SevenNet-l3i5 (machine-learned potential) run on Ba4Hf3Se10 [I4/mmm] finished: formation enthalpy = -1.7 eV/atom
r2SCAN run on Ni2Co7 [Immm], at the lattice parameters of Ni2Cu7 finished: computed E_gap = 0.0 eV
PBEsol run on HgN2 [C2/m], under 0.5 GPa pressure (remark: doubtful: the gap is so narrow that the bands may be inverted) finished: reciprocal of the direction-averaged inverse hole effective mass = 0.379 m₀
r2SCAN run on Zr2OsCo [R-3m], +1.5% biaxial strain in the (110) plane (remark: not the ground state) finished: DOS within ~0.4 eV of EF = 0.517 states/eV per atom, largest local magnetic moment (spin contribution) = 1.627 μ_B, strain energy = 6.526 meV per atom, average in-plane stress (tensile positive) = 3.950 GPa
PBEsol run on La4Ag5Au [Amm2] finished: DOS within ~0.2 eV of EF = 0.850 states/eV per atom, Hill-averaged shear modulus GH = 17.56 GPa, E_VRH = 47.79 GPa, Poisson's ratio νH in the Hill approximation = 0.361, longitudinal acoustic velocity (polycrystalline average) = 3.059 km s⁻¹, S-wave velocity of the polycrystalline material = 1.427 km s⁻¹
rev-vdW-DF2 run on GeGa4STe6 [P-3m1] finished: DOS within ~0.4 eV of EF = 0.461 states/eV per atom
PBEsol run on Pd6SbTe2 [I4mm] (remark: without LO-TO splitting) finished: highest Γ-point phonon frequency = 213 1/cm
HISS run on Co2Rh4Ni5 [P-1] finished: DOS within ~0.4 eV of EF = 0.304 states/eV per atom, degree of spin polarisation around EF = -33.74 %, largest local magnetic moment (spin contribution) = 2.397 μ_B
r2SCAN run on antiperovskite La3InN [Pm-3m], +1.5% biaxial strain in the (001) plane finished: V/N = 28 Å^3/atom [lab value: unstrained La3InN (Pm-3m): volume 26.96 Å³/atom (diffraction)]
GLLB-SC run on wurtzite ZnTe [P63mc], -2% uniaxial strain along [11-20] finished: reciprocal of the direction-averaged inverse hole effective mass = 0.264 m₀ [lab value: unstrained ZnTe (F-43m): hole mass 0.65 m_e (298 K)]
WC run on MoCoPt2 [Pmm2], spins up-up-down-down finished: DOS within ~0.4 eV of EF = 1.027 states/eV per atom, largest local magnetic moment (spin contribution) = 1.670 μ_B, energy relative to the state initialized with parallel spins = 19.61 meV per Co atom
mBEEF run on CsKLiSb [P21/m], at the lattice parameters of CsRbLiSb finished: electron effective mass = 0.23 m₀
rVV10 run on C4H5NO4Se [P-1] finished: Hill-averaged shear modulus GH = 4.72 GPa, E_VRH = 12.63 GPa, Poisson's ratio νH in the Hill approximation = 0.338
PBEsol run on Nb4Fe4Ru4Al3Ga [P-43m] finished: formation enthalpy = -0.5 eV/atom
PBEsol run on Fe4Co8Ga3Si [Pm-3m] finished: computed E_gap = 0.0 eV
HSE06 run on Y2SiCrO8 [I-4], at the lattice parameters of Y2SiMoO8 finished: computed direct gap Eg,dir = 2.308 eV, reciprocal of the direction-averaged inverse hole effective mass = 3.927 m₀
MACE-MPA-0 (machine-learned potential) run on La2Cu2Se5 [P42/m] finished: lowest zone-centre optic mode frequency (negative when imaginary) = 40.41 1/cm
PBEsol run on Ti7FeN2 [Fm-3m] (remark: not the ground state) finished: bulk modulus = 174 GPa
TASK run on NiGe [P63/mmc] finished: computed E_gap = 0.0 eV
rSCAN run on NbS [P-6m2], +2.25% biaxial strain in the (0001) plane finished: DOS within ~0.2 eV of EF = 0.654 states/eV per atom, mean Fermi velocity ⟨vF⟩ = 5.332 10⁵ m/s
LDA run on BaPt2P [I41/amd], (110) biaxial strain, ε∥ = +4.5%, ε⊥ = 0 finished: DOS within ~0.2 eV of EF = 0.341 states/eV per atom, strain energy = 71.21 meV per atom, average in-plane stress (tensile positive) = 9.024 GPa
r2SCAN run on HfWTi3C5 [R3m], at 2 GPa finished: DOS within ~0.2 eV of EF = 0.216 states/eV per atom
r2SCAN run on Cs2SnPbSe6 [P1], (001) in-plane biaxial strain of +1% (remark: doubtful) finished: electron effective mass = 0.60 m₀
LDA run on C4H4Br2HgN2 [C2/c] finished: formation enthalpy = -0.2 eV/atom
PBEsol run on Co4Al3Ge [Pmmm], -3% uniaxial strain parallel to [001] finished: computed E_gap = 0.0 eV
PBEsol run on Ti5Cu3 [P4/mmm] (remark: without LO-TO splitting) finished: highest Γ-point phonon frequency = 296 1/cm
r2SCAN run on Sr2MnWO6 [P21/c] (remark: not the ground state) finished: V/N = 13 Å^3/atom [lab value: volume 12.92 Å³/atom (diffraction)]
r2SCAN run on willemite-II Si3N4, (001) biaxial strain, ε∥ = +1.5%, ε⊥ = 0 (remark: doubtful) finished: reciprocal of the direction-averaged inverse hole effective mass = 1.343 m₀
r2SCAN run on Pt3Se4 [C2/m] finished: average distance from the Pt site to its first coordination shell = 2.671 Å
r2SCAN run on Mg3CdO4 [R-3m], at the lattice parameters of Mg3ZnO4 finished: average nearest-neighbor distance ⟨dNN⟩ = 2.079 Å, average distance from the Cd site to its 6 nearest neighbors = 2.269 Å
MACE-MPA-0 (machine-learned potential) run on Cr7Ga3 [C2/m] finished: V/N = 13 Å^3/atom
r2SCAN+rVV10 run on Ga4AlPN6 [R3] finished: V/N = 11 Å^3/atom